Calculated properties

- AuCuSn8 (C222), (100) surface, 10.0 Å film: r²SCAN electron work function 4.39 eV
- SnGeSe2 (Pmc2_1, orthorhombic), Va_{Ge}× center, pure-element reservoirs, 32-atom supercell: PET-OMat-S (machine-learned potential) (remark: doubtful: it includes the strain energy of another functional's geometry) formation energy 1.19 eV
- orthorhombic magnesium silicon nitride, S_{N} center (site 1 of 2), 1 of 16 replaced: GGA-PBE calculated largest eigenvalue gap in the neighborhood of the Fermi level 3.357 eV, calculated energy gap between occupied and unoccupied states 0.000 eV [observed: undoped MgSiN2 (wurtzite-type superstructure, orthorhombic, Pna21): band gap 5.6 eV (powder, X-ray absorption and emission spectroscopy)]
- RbKW2O6 (Fm-3m, cubic): r²SCAN (remark: doubtful: the cell and its end members may not have kept one structure) energy relative to the composition-weighted average of KWO3 and RbWO3 in their Pm-3m forms 2.442 meV/atom
- Al2CoCu(110) surface (P4/mmm, tetragonal), t_film = 4.0 Å: LDA (remark: doubtful: it includes the strain energy of another functional's geometry) surface energy per unit area 1.99 J/m2
- α-lead(II) oxide, nanosheet, 1L: LDA E_vac − E_VBM 4.71 eV
- CuPt-ordered GaAlAs2(11-20) surface, t_film = 4.0 Å: PET-MAD-S 1.6 (machine-learned potential) surface energy per unit area 0.63 J/m2
- TiMoN2 (P-6m2, hexagonal): MACE-MPA-0 (machine-learned potential) enthalpy of formation -0.92 eV/atom
- Sc5GaN6 (P2/m): HSE calculated VBM–CBM gap 1.37 eV
- ZrTi2N3 (I4/mmm, tetragonal), Mo_{Zr} center, 1 of 5 replaced: SCAN density of states within about 0.4 eV of the Fermi energy 0.396 states/eV per atom
- ZnTe (F-43m): HSE calculated lowest direct band-gap energy E_dir 2.499 eV [observed: band gap 2.26 eV (298 K)]
- InAlN2(110) surface (I-42d, tetragonal), t_film = 10.0 Å: GGA-PBEsol conduction band minimum below the vacuum level 4.36 eV